Calculated properties

According to PET-OMat-S (machine-learned potential), rhombohedral PtCo3Si4 [R3, no. 146] (-1% uniaxial strain along [0001]) has an average volume per atom of 12 A^3/atom. Experiment gives Sb (R-3m) a volume of 30.21 Å³/atom (299 K, diffraction). At the DFT-PBE level, rhombohedral Sb [R-3m] shows an average volume per atom of 32 A^3/atom. At the DFT-PBE level, orthorhombic Al2GaPAs2 [Imm2, no. 44] (on the lattice of InAl2PAs2) shows an average distance from each atom to its closest neighbor of 2.476 angstrom and a mean bond length between the Ga site and its 4 nearest neighbours of 2.516 angstrom. At the GLLB-SC level, WMo3S8 [Pmm2] shows a hole eff. mass (directional harmonic avg.) of 0.791 m_e. According to DFT-PBEsol, rhombohedral ordered Mg0.5Zn0.5O [R3m, no. 160] has an a-axis lattice constant of 3.234 angstrom, a cell parameter along the c axis of 15.71 angstrom, a D_calc of 4.260 g/cm³, an average distance from each atom to its closest neighbor of 1.969 angstrom and a min. NN distance for Zn of 1.971 angstrom. At the rev-vdW-DF2 level, a sheet of GeSc2Te4 (-1.2% biaxial strain in its plane) shows an elastic strain energy of 2.758 meV atom⁻¹ and a mean in-plane stress (σxx + σyy)/2 (negative in compression) of -1.482 N/m. According to DFT-PBE, a two-dimensional crystal of SnSe2 (on the lattice of SnS2) has an ionisation energy of 5.6 eV. According to PET-OMat-S (machine-learned potential), trigonal Mg3SSeTe [P3m1, no. 156] has an average volume per atom of 28 A^3/atom. According to DFT-PBE, monoclinic Al10Ga2Mn2Tc [Cm, no. 8] has an a-axis lattice constant of 5.171 angstrom, a b-axis length of 17.32 angstrom, a cell parameter along the c axis of 5.108 angstrom and a ∠(a, c) of the conventional cell of 100.7 degrees. At the MACE-MPA-0 (machine-learned potential) level, monoclinic ordered Ga0.75Al0.25As [Cm, no. 8] shows a lowest zone-center optical phonon frequency (negative if imaginary) of 63.22 cm-1. According to PBE+U, tetragonal Li2GeWO6 [P4/m, no. 83] has an average volume per atom of 10 A^3/atom. According to PET-OMat-S (machine-learned potential), tetragonal CuBiSeO [P4/nmm, no. 129] (-3% biaxial strain in the (110) plane, other dimensions held) (remark: without LO-TO splitting) has a highest phonon wavenumber at q = 0 (without LO–TO splitting) of 458 cm-1.